Simulation summary

formula, space group, system, functional, remark, result, experimental value
ordered TiS0.2Se1.6Te0.2, "P3m1, no. 156", -, DFT-LDA, -, density of states within about 0.4 eV of the Fermi level 0.424 states/eV per atom, -
Cu3Au-type PdCu3, -, -1.5% [110] uniaxial strain, EAM (force field), -, volume 13 Å³ per atom, unstrained PdCu3 (Pm-3m): volume 12.56 Å³/atom (diffraction)
ordered BAl1.5In0.5N3, "P1, no. 1", -, PET-OMAD-S (machine-learned potential), without LO-TO splitting, top optical phonon 913 cm⁻¹, -
CaAg2Sn2, "I4/mmm, no. 139", -, HSE, doubtful: it includes the strain energy of another functional's geometry, energy of formation -0.3 eV per atom, -
C14H10N2, "P2_1/c, no. 14", under 0.5 GPa, r2SCAN+D3(BJ), -, lattice constant a 10.47 Å; lattice constant b 5.473 Å; lattice constant c 7.949 Å; density 1.521 g/cm³; mean distance to the nearest neighbour 1.141 Å; shortest distance from C to its first shell of neighbours 1.079 Å, "C14H10N2 (P21/c): a = 10.756, b = 5.601, c = 8.329 Å (single crystal, 296 K, single-crystal X-ray diffraction, on the paper's own axes)"
Ta4RuCo7, "P2/m, no. 10", (001) plane strained biaxially by +2.4%, r²SCAN, -, net moment 1.0 μB per atom, -
UAu2Si2, "I4/mmm, no. 139", -, GGA-PBEsol, -, volume 18 Å³ per atom, -
Al2BAs3, "Imm2, no. 44", strained +0.75% in shear between [001] and [100], GGA-PBEsol, doubtful, static permittivity 12, -
Ni8Al2P, "Immm, no. 71", +1.2% [100] uniaxial strain, r²SCAN, -, longest distance from P to its first shell of neighbours 2.390 Å; mean transverse strain -0.289 %, -
Pt2ZnSi, "P2_1/m, no. 11", -, GGA-PBEsol, -, energy of formation -0.6 eV per atom, -
Pt2AgAuGa4, "Pm, no. 6", (010) plane strained biaxially by -1%, GGA-PBEsol, -, volume 16 Å³ per atom, -
Sc4ZrAg5, P4/mmm, -, rev-vdW-DF2, -, density of states within about 0.2 eV of the Fermi level 0.979 states/eV per atom, -
titanium orthosilicate, "P2_1, no. 4", -, SevenNet-0 (machine-learned potential), -, lowest optical phonon at the zone centre (negative if imaginary) 34.76 cm⁻¹, -
CaMgCo2Si2, "P-3m1, no. 164", under 9 GPa, r²SCAN, -, change in volume -8.210 %, -
Nb2C, P-3m1, +1% biaxial strain in the (11-20) plane, HSE, -, "density of states within about 0.2 eV of the Fermi level 0.219 states/eV per atom; mean Fermi velocity 3.573 10⁵ m/s; energy relative to the unstrained cell 3.772 meV/atom; mean in-plane stress, positive in tension 4.536 GPa", -
MnRu5, "Amm2, no. 38", lattice fixed to that of MnFe5, r²SCAN, -, density of states within about 0.2 eV of the Fermi level 0.610 states/eV per atom, -
BeZnSeTe, "Pmm2, no. 25", -, evGW@r2SCAN, -, theoretical band gap 2.9 eV, -
Ti3NbCo2, "P4/mmm, no. 123", -, r²SCAN, -, energy of formation -0.2 eV per atom, -
ordered VS0.5Se1.5, "Pmn2_1, no. 31", -, rev-vdW-DF2, -, spin polarisation near the Fermi level 2.29 %; largest spin moment on one atom 0.545 μB, -
TiMnO4, "P2_1/c, no. 14", (001) plane strained biaxially by +1%, r²SCAN, -, "hole mass (harmonic mean over directions) 2.176 m_e; largest spin moment on one atom 2.753 μB; energy relative to the unstrained cell 2.294 meV/atom; mean in-plane stress, positive in tension 4.166 GPa", -
CuAu3Ag2In4Sn2, Pmm2, -, HISS, doubtful: it includes the strain energy of another functional's geometry, energy relative to the Fmm2 order 2.102 meV/atom, -
PbCd4S3Te2, "I4/mmm, no. 139", -, GGA-PBEsol, -, volume 24 Å³ per atom, -
Mn2SbBi, "R-3m, no. 166", -, SOGGA, -, net moment 1.9 μB per atom, -
Nb8Si, "I4/mmm, no. 139", -, GGA-PBEsol, doubtful: the cell is unstable against strain in DFT, elastic constant C11 193.8 GPa; elastic constant C12 228.0 GPa; elastic constant C13 142.2 GPa; elastic constant C33 254.5 GPa; elastic constant C44 53.88 GPa, -